Simulation summary

yttrium palladium sulfide YPd3S4 in #223; r²SCAN; bulk elastic modulus 116 GPa
Ca2TiGeO6 in #87; HSE06; net spin moment 0.0 Bohr magnetons per atom
He2CoFeF6 in #10, double counting: following, kelvin: 600; PBEsol+DMFT at 600 K, paramagnetic; DMFT spectral gap in the paramagnetic state 4.7 eV; maximum persistent local magnetic moment along one axis in the paramagnetic state (DMFT) 4.8 Bohr magnetons; largest instantaneous local magnetic moment along one axis from DMFT 4.81 Bohr magnetons
K3BP2 in #71; r²SCAN; net spin moment 0.0 Bohr magnetons per atom
NaLiSr2As2 in Ibam; r²SCAN; theoretical bandgap 1.4 eV
Ho2O3 in P-3m1; r²SCAN; atomic volume 13 Å³/atom; vs observed: Ho2O3 (Ia-3): volume = 14.80 Å³/atom (diffraction)
GdRh2GeSi in I4mm; PBE; net spin moment 0.0 Bohr magnetons per atom
zinc aluminum chromium telluride Zn2AlCr3Te8 in #166; r²SCAN; magnetic polarization (J = μ_0M) from r2SCAN 0.00 T